Y2Hf2Ir3 (R-3m) by MACE-MPA-0 (machine-learned potential) => average volume per atom 21.2 Å³ per atom
InN by r2SCAN meta-GGA => average volume per atom 15.6 Å³ per atom [experiment: volume = 15.39 Å³/atom (diffraction)]
ZrNbSn2Te2Se6 (Pm) by r²SCAN+D3(BJ) => average volume per atom 27.8 Å³ per atom
Cd2Zn3STe4 (R3m) by r2SCAN meta-GGA => average volume per atom 29.2 Å³ per atom
Ru2PN3 (Pm) by OFR2 => average volume per atom 10.3 Å³ per atom
NaLi2CrO4 (I-42m) by r2SCAN meta-GGA => average volume per atom 11.2 Å³ per atom
ScNi4Pt (Cmmm) by r2SCAN meta-GGA => average volume per atom 13.4 Å³ per atom
Tl5AgO2S (P4/mmm) by MACE-MPA-0 (machine-learned potential) => average volume per atom 29.4 Å³ per atom
NaLi5Te2F2 (I4/mmm) by HSE06 hybrid DFT => average volume per atom 15.7 Å³ per atom
Zr10Ga2Cd3In (Fmm2) by r2SCAN meta-GGA => average volume per atom 21.5 Å³ per atom
Cs2FeF4 (I4/mmm) by HSE06 hybrid DFT => average volume per atom 20.0 Å³ per atom
ScNiLiAl (Imm2) by r2SCAN meta-GGA => average volume per atom 14.5 Å³ per atom
Cd6Sn2S4Te3Se (Fmm2) by r2SCAN meta-GGA => average volume per atom 24.6 Å³ per atom
CdPbS2 (C2/m) by DFT (PBEsol) => average volume per atom 22.7 Å³ per atom
Ni3Ga2Al (P4/mmm) by MACE-MPA-0 (machine-learned potential) => average volume per atom 12.3 Å³ per atom
TiPtIn (P-62m) by r2SCAN meta-GGA => average volume per atom 17.6 Å³ per atom
Cu2InS3 (Cm) by r2SCAN meta-GGA => average volume per atom 19.8 Å³ per atom
Mn2SiGe3 (Amm2) by DFT (PBEsol) (remark: not the ground state) => average volume per atom 12.9 Å³ per atom
Au3Cu2 (Fmmm) by vdW-DF3-opt2 => average volume per atom 15.1 Å³ per atom
InSb2Se4 (C2/m) by rev-vdW-DF2 => average volume per atom 26.4 Å³ per atom
Au2ClF3 (C2) by rVV10 => average volume per atom 17.8 Å³ per atom
Hf3ZrTi4Al6 (Imm2) by r2SCAN meta-GGA => average volume per atom 17.6 Å³ per atom
Cs2Rb2Cd4Sb3As (I4mm) by MACE-MPA-0 (machine-learned potential) => average volume per atom 36.3 Å³ per atom
MnFe3Au8Zn4 (Pm-3m) by DFT (PBEsol) => average volume per atom 15.0 Å³ per atom